Computed values

Q: What does PBEsol give for CaFeGaO4 [Cmcm]?
A: The largest local spin magnetic moment μ$_{spin}$ is 3.637 Bohr magnetons.

Q: What does PET-OMAD-S (machine-learned potential) give for a neutral Ag vacancy defect ($\mathrm{Vac_{Ag}}$) in ScPdAg [Cmcm] (supercell size: 36 atoms, reference: pure elements)?
A: The formation enthalpy is 1.07 eV.

Task: estimate the r2SCAN result for HgTlInPbBr$_4$ [Cm].
Answer: ΔE$_f$ -0.92 eV atom⁻¹

Q: What does HISS give for W$_2$Si(010) [Fddd] (film thickness 6.3 Å) (remark: doubtful: it includes the strain energy of another functional's geometry)?
A: The surface energy σ is 3.03 J/m^2.

Experiment gives undoped InAs (sphalerite, F-43m) a band gap of 0.36 eV (at Γ).
Task: estimate the r²SCANh result for a B-for-In substitution ($\mathrm{B_{In}}$) in zinc-blende InAs [F$\bar{4}$3m] (with 3.7% boron).
Answer: calculated maximum bandgap in the neighbourhood of the Fermi energy 0.595 eV and calculated occupied-unoccupied gap 0.595 eV

Q: What does r2SCAN give for a neutral Pt vacancy defect ($\mathrm{Vac_{Pt}}$) in Sc$_3$RuPt$_2$ [P4/mmm] (supercell size: 24 atoms, reference: pure elements) (remark: doubtful)?
A: The formation enthalpy is 2.80 eV.

Q: What does HSE06 give for an Al-for-Si substitution ($\mathrm{Al_{Si}}$) in Hf$_2$TiSiO$_8$ [I$\bar{4}$m2] (substitution level 1/4)?
A: The calculated maximum bandgap in the neighbourhood of the Fermi energy is 4.790 eV, the calculated occupied-unoccupied gap is 0.559 eV, the net spin magnetization integrated over the cell is 1 Bohr magnetons and the largest local spin magnetic moment μ$_{spin}$ is 0.189 Bohr magnetons.

Q: What does r2SCAN give for the (001) surface of InSn [Pmmn] (20.1 Å film)?
A: The DOS near E$_F$ (about ±0.2 eV) is 0.378 states/eV per atom.

Task: estimate the PBEsol+DMFT result for TiRePd$_5$Cu [Immm].
Answer: maximum long-time d-shell magnetic moment in the paramagnetic phase 0.563 Bohr magnetons, instantaneous d-shell moment (maximum over sites) 1.669 Bohr magnetons and quasi-particle mass in units of the bare band mass 1.183

Task: estimate the r2SCAN result for a Hg-for-Zn substitution ($\mathrm{Hg_{Zn}}$) in zinc-blende ZnSe (substitution level 1/27).
Answer: a-axis lattice constant 5.685 Å, mean distance between the dopant and its 4 nearest neighbours 2.626 Å and relative change in mean atomic volume 0.997 %

Task: estimate the LDA result for Pd$_3$PtCu$_4$ [Im$\bar{3}$m] (remark: doubtful: the average over energy may be far from the value at the Fermi level itself, and can even change the other way).
Answer: DOS near E$_F$ (about ±0.4 eV) 1.180 states/eV per atom

Q: What does SOGGA give for a Li-for-Au substitution ($\mathrm{Li_{Au}}$) (10-fold site) in Au$_2$CuSn [R3m] (substitution level 1/16)?
A: The DOS near E$_F$ (about ±0.4 eV) is 0.327 states/eV per atom.

Task: estimate the rVV10 result for PtTeSe4 [C2/m].
Answer: average spacing between neighboring layers 5.330 Å

Task: estimate the r2SCAN result for a Sb-for-Pt substitution ($\mathrm{Sb_{Pt}}$) (next to 2 Cu and 10 Pt) in Pt$_7$Cu [Fm$\bar{3}$m] (substitution level 1/28) (remark: doubtful).
Answer: substitutional energy -0.52 eV

Q: What does r²SCAN-L give for a sheet of Sc4C2F3?
A: The workfunction is 3.67 eV.

Q: What does rMS-RPBEl give for kagome-staircase Ni$_3$V$_2$O$_8$ (remark: doubtful: it includes the strain energy of another functional's geometry)?
A: The ΔE$_f$ is -1.56 eV atom⁻¹.

Q: What does r²SCAN+D3(BJ)-ATM give for a neutral Ca interstitial in Ca2Ru2O7 [Imma] (44-atom cell)?
A: The DOS near E$_F$ (about ±0.4 eV) is 0.219 states/eV per atom, the near-E$_F$ spin polarization is -44.10 %, the net spin magnetization integrated over the cell is 16 Bohr magnetons and the largest local spin magnetic moment μ$_{spin}$ is 1.679 Bohr magnetons.

Task: estimate the r2SCAN result for neutral H at an interstitial site ($\mathrm{H_{i}}$) in Rb$_2$Na$_2$ThO$_4$ [C2/m] (27 atoms per supercell).
Answer: calculated maximum bandgap in the neighbourhood of the Fermi energy 2.212 eV and calculated occupied-unoccupied gap 0.000 eV

Task: estimate the HISS result for CaSc$_2$Zn$_9$(100) [C2/m] (film thickness 8.5 Å).
Answer: DOS near E$_F$ (about ±0.2 eV) 0.496 states/eV per atom

In experiments on bulk PbSnO3 (Fd-3m), the band gap is 2.8 eV (powder, UV-vis diffuse reflectance).
Task: estimate the HSE06 result for PbSnO$_3$(100) [C2/m] (film thickness 12.6 Å).
Answer: calculated E$_g$ 3.17 eV

Q: What does SevenNet-l3i5 (machine-learned potential) give for VPd [P4/mmm]?
A: The bulk modulus B is 194 GPa.

Task: estimate the MS-B86bl result for the (101) surface of U3Si [I4/mcm] (4.8 Å film).
Answer: workfunction 3.48 eV

Q: What does r2SCAN give for Fr$_5$Br$_2$I$_3$ [C2/m]?
A: The ΔE$_f$ is -1.91 eV atom⁻¹.

Q: What does HSE06 give for a Bi-for-Te substitution ($\mathrm{Bi_{Te}}$) (site 2 of 4) in a sheet of TaMoTe$_4$ (substitution level 1/24) (remark: doubtful)?
A: The workfunction is 4.99 eV.

Q: What does OFR2 give for Sr$_2$AgZn(110) [P4/mmm] (film thickness 10.9 Å)?
A: The DOS near E$_F$ (about ±0.2 eV) is 0.855 states/eV per atom.

Q: What does LDA give for a neutral Si vacancy defect ($\mathrm{Vac_{Si}}$) in BaCaGa$_2$Si$_2$ [P6$_3$/mmc] (36 atoms per supercell)?
A: The DOS near E$_F$ (about ±0.4 eV) is 0.438 states/eV per atom.

Task: estimate the r²SCAN+D3(BJ) result for B substituting for N (site 2 of 2) in AgC4N3 [Ima2] (5.56% B) (remark: doubtful).
Answer: b-axis length 10.35 Å and relative change in mean atomic volume 2.193 %

Q: What does r2SCAN give for a neutral In vacancy defect ($\mathrm{Vac_{In}}$) in Zr$_8$In$_2$C$_3$N$_3$ [P$\bar{3}$m1] (supercell size: 48 atoms, reference: pure elements)?
A: The formation enthalpy is 3.02 eV.

Task: estimate the PET-MAD-S 1.6 (machine-learned potential) result for Tl16AlGa [C2/m].
Answer: V/N 29.4 Å³ per atom

Q: What does SOGGA give for SrThCl$_6$ [R$\bar{3}$]?
A: The calculated smallest valence-to-conduction band gap at the same k-point is 4.961 eV.

Task: estimate the PBEsol result for Sn3Ge4 [C2/m].
Answer: DOS near E$_F$ (about ±0.4 eV) 0.080 states/eV per atom

Q: What does PBEsol give for CrRh$_2$Co(100) [I4/mmm] (film thickness 7.4 Å) (remark: doubtful)?
A: The surface energy σ is 2.93 J/m^2.